[DFT (r2SCAN)] rhombohedral InNiF₆ (space group R3̄): lowest optical phonon at the zone centre (negative if imaginary) = 138.2 cm⁻¹
[MS0] tetragonal Ca₂AgGa (space group P4/mmm): density of states within about 0.2 eV of the Fermi level = 0.613 states/eV per atom
[hybrid DFT (HSE06)] orthorhombic InB₄Sb₅ (space group Imm2): density of states within about 0.2 eV of the Fermi level = 0.034 states/eV per atom
[r2SCAN+rVV10+SOC] rhombohedral Zr₂Ir₃Ga₂ (space group R3̄m) (remark: doubtful: it includes the strain energy of another functional's geometry): formation energy = -0.73 eV/atom
[DFT (PBEsol)] triclinic NaCuHgSiSSe₃ (space group P1) (remark: without LO-TO splitting): highest zone-center phonon = 476 cm-1
[DFT (PBEsol)] hexagonal TiRhP (space group P6̄2m): formation energy = -1.21 eV/atom
[optB88-vdW] trigonal SnGeSiO₆ (space group P312) (remark: doubtful): hole mass (harmonic mean over directions) = 3.218 m_e
[PET-MAD-S 1.6 (machine-learned potential)] HfTiCN (space group Pmn21): lowest optical phonon at the zone centre (negative if imaginary) = 75.23 cm⁻¹
[DFT (r2SCAN)] hexagonal RbIn₂TlSe₄ (space group P6̄m2), (101̄0) in-plane biaxial strain of +2% (remark: without LO-TO splitting): highest zone-center phonon = 205 cm-1
[DFT (PBEsol)] trigonal Cu₂TiF₆ (space group P3̄1m): formation energy = -2.26 eV/atom
[DFT (r2SCAN)] orthorhombic NbInSn (space group Cmcm): density of states within about 0.2 eV of the Fermi level = 0.335 states/eV per atom
[PET-OMAD-S (machine-learned potential)] tetragonal ordered InP₀.₅As₀.₅ (space group I4̄2d): volume = 26.8 Å³/atom
[DFT (r2SCAN)] monoclinic ordered Mg₀.₂₅Cd₀.₂₅Zn₀.₅Te₀.₂₅Se₀.₇₅ (space group Cm): static dielectric constant = 9.3
[HSE06+BSE] chalcopyrite BeSiN2 (space group I-42d), +1% biaxial strain in the (110) plane: refractive index at 589 nm with excitons = 2.182
[DFT (PBEsol)] NbW2 (space group Fd-3m): volume = 17.1 Å³/atom
[DFT (PBEsol)] trigonal Ni₂AlSi₂ (space group P3̄m1): lowest optical phonon at the zone centre (negative if imaginary) = 100.1 cm⁻¹
[rVV10] orthorhombic Cd₄SnTe₅ (space group Immm): calculated band gap = 0.00 eV
[DFT (PBEsol)] La3SnO (space group Pm-3m): density of states within about 0.4 eV of the Fermi level = 0.902 states/eV per atom
[PBEsol+D3(BJ)] tetragonal Cu₂HgSiSe₄ (space group I4̄2m): lowest optical phonon at the zone centre (negative if imaginary) = 28.42 cm⁻¹
[Stillinger-Weber (force field)] zinc-blende ZnS (space group F-43m), -0.5% biaxial strain in the (111) plane: energy relative to the unstrained cell = 0.324 meV/atom, mean in-plane stress, positive in tension = -0.544 GPa
[r2SCAN+D3(BJ)] cubic Rb₂SrCdCl₆ (space group Fm3̄m) (remark: doubtful): hole mass (harmonic mean over directions) = 1.851 m_e
[PET-MAD-S 1.6 (machine-learned potential)] monoclinic La₃Y₂LuSe₃S₃ (space group Cm): formation energy = -2.23 eV/atom
[DFT (r2SCAN)] ScHfV2P2 (space group I4mm): density of states within about 0.2 eV of the Fermi level = 0.374 states/eV per atom
[DFT (PBEsol)] tetragonal ZrAgGa₂ (space group P4/mmm): bulk modulus = 118 GPa
[hybrid DFT (HSE06)] rhombohedral GaAl₃BAs₅ (space group R3m), (0001) in-plane biaxial strain of -0.75%: strain normal to the (0001) plane = 0.341 %
[PET-MAD-S 1.6 (machine-learned potential)] trigonal ScTlGeCl₆ (space group P312): shear modulus (Hill average) = 4.92 GPa, Young's modulus (Hill average) = 13.52 GPa, elastic constant C11 = 31.62 GPa, elastic constant C12 = 22.38 GPa, elastic constant C13 = 13.12 GPa, elastic constant C33 = 16.78 GPa
[DFT (r2SCAN)] tetragonal MgTaCo₂ (space group P4/mmm), (001) in-plane biaxial strain of +1.6%: magnetic moment = 0.34 μB/atom
[DFT (r2SCAN)] orthorhombic tantalum disilicide (TaSi₂) (space group Cmcm): volume = 14.9 Å³/atom [experimental value: TaSi2 (P6422): volume = 14.47 Å³/atom (diffraction)]
[TASK] AgAlSe2 (space group P-4m2): calculated band gap = 2.35 eV [experimental value: AgAlSe2 (chalcopyrite, I-42d): band gap = 2.55 eV]
[DFT (PBEsol)] trigonal SrTa₂S₆ (space group P3̄1m): mean electronic relative permittivity = 9.688, long-wavelength refractive index (mean over directions) = 3.113
[PET-OMAD-S (machine-learned potential)] tetragonal ordered Hf₀.₇₅Zr₀.₂₅GeSb (space group I4mm): transverse speed of sound in a polycrystal = 2.732 km/s, elastic Debye temperature = 329.8 K
[PET-OMat-S (machine-learned potential)] Heusler HfPd₂Sn (space group Fm3̄m) (remark: without LO-TO splitting): highest zone-center phonon = 138 cm-1